{"compound": "NaNbSe2", "space_group": "P63/mmc, #194", "method": "r²SCAN+rVV10", "atomic volume [Å³/atom]": 20.1, "experiment": "volume 20.10 Å³/atom (diffraction)"}
{"compound": "BaMgGe", "space_group": "P-6m2, #187", "method": "r²SCAN", "atomic volume [Å³/atom]": 31.2, "experiment": "BaMgGe (P4/nmm): volume 28.42 Å³/atom (diffraction)"}
{"compound": "LaAgBi2", "space_group": "P4/nmm, #129", "method": "r²SCAN", "atomic volume [Å³/atom]": 28.7}
{"compound": "Zr3Pt3Sb4", "space_group": "I-43d, #220", "method": "GGA-PBE", "atomic volume [Å³/atom]": 21.3}
{"compound": "cubic CsMnF3", "space_group": "Pm-3m, #221", "method": "r²SCAN+U", "atomic volume [Å³/atom]": 16.3}
{"compound": "Co2ReO6", "space_group": "P42nm, #102", "method": "r²SCAN+U", "atomic volume [Å³/atom]": 10.0}
{"compound": "SrF2", "space_group": "P42/mnm", "method": "r²SCAN", "atomic volume [Å³/atom]": 19.4, "experiment": "SrF2 (Fm-3m): volume 15.54 Å³/atom (diffraction)"}
{"compound": "SiNBr", "space_group": "Pca21, #29", "method": "r²SCAN", "atomic volume [Å³/atom]": 19.4}
{"compound": "PrSiB3", "space_group": "I-4m2, #119", "method": "GGA-PBE", "atomic volume [Å³/atom]": 13.3}
{"compound": "BiCdF6", "space_group": "R-3, #148", "method": "r²SCAN", "atomic volume [Å³/atom]": 17.6}
{"compound": "NbV2Si", "space_group": "Ama2, #40", "method": "r²SCAN", "atomic volume [Å³/atom]": 14.1}
{"compound": "ScAl2", "space_group": "I41/amd, #141", "method": "r²SCAN", "atomic volume [Å³/atom]": 18.0}
{"compound": "MnPd3S4", "space_group": "P-43n, #218", "method": "r²SCAN", "atomic volume [Å³/atom]": 17.6}
{"compound": "Cs2CuAuO2", "space_group": "Imm2", "method": "r²SCAN", "atomic volume [Å³/atom]": 25.8}
{"compound": "CeNbO4", "space_group": "C2/c, #15", "method": "r²SCAN", "atomic volume [Å³/atom]": 13.6, "experiment": "volume 13.52 Å³/atom (diffraction)"}
{"compound": "PbS", "space_group": "Pnma, #62", "method": "r²SCAN+rVV10", "atomic volume [Å³/atom]": 26.2, "experiment": "PbS (Fm-3m): volume 26.15 Å³/atom (diffraction)"}